Simulation summary

B1 yttrium(III) nitride, -1% biaxial strain in the (111) plane; DFT-r2SCAN; volume: 14.4 Å³ per atom [expt.: unstrained YN (Fm-3m): volume = 14.50 Å³/atom (diffraction)]
VCo3Ni2 in C2/m; DFT-r2SCAN (remark: doubtful); net moment: 0.65 μB per atom
Al2BaO6Sn in P4/mmm, #123, at 4 GPa; DFT (LDA); volume: 10.2 Å³ per atom
Ti8LiPdZn2 in I4/mmm; DFT-PBEsol; elastic constant C33: 135.8 GPa; elastic constant C44: 74.67 GPa; Poisson's ratio (Hill average): 0.326; longitudinal speed of sound in a polycrystal: 5.678 km/s; transverse speed of sound in a polycrystal: 2.885 km/s; elastic Debye temperature: 384.6 K
MoSe8Sn3 in P-3m1, #164; rev-vdW-DF2; density of states within about 0.4 eV of the Fermi level: 0.335 states/eV per atom
WMo3S4Te4 in P-6m2; r²SCAN+D3(BJ); volume: 21.3 Å³ per atom
BaCu2S2 in I4/mmm, -1.5% uniaxial strain along [110]; vdW-DF-cx; energy relative to the unstrained cell: 1.140 meV/atom; uniaxial stress, positive in tension: -1.279 GPa
Hf3Nb2O10 in R-3m, #166; DFT-PBEsol; volume: 10.4 Å³ per atom
Al5Ni4Ti in P4/mmm, #123, -1% biaxial strain in the (001) plane; DFT-HSE06; theoretical band gap: 0.00 eV
MgHgZn2S4 in I-42m; DFT-HSE06; theoretical smallest direct gap: 2.685 eV
NaO7ScV2 in C2, #5; DFT-HSE06; theoretical band gap: 4.78 eV
Pd2YZn3 in P6/mmm, #191; r²SCAN+rVV10; volume: 16.7 Å³ per atom
VMnCo4Ga2 in R3m, R3m order with 75% unlike pairs; DFT-PBEsol; volume: 11.4 Å³ per atom
AuCeOS in Cmme, #67, +5.4% shear strain between [010] and [001]; DFT-r2SCAN; theoretical band gap: 0.00 eV
MoSe2Te4W2 in P3m1, #156; rVV10; energy of formation: -0.17 eV per atom
MgCdSn4O6 in Pm, -2% biaxial strain in the (001) plane; MACE-MPA-0+D3(BJ) (machine-learned potential); volume: 17.3 Å³ per atom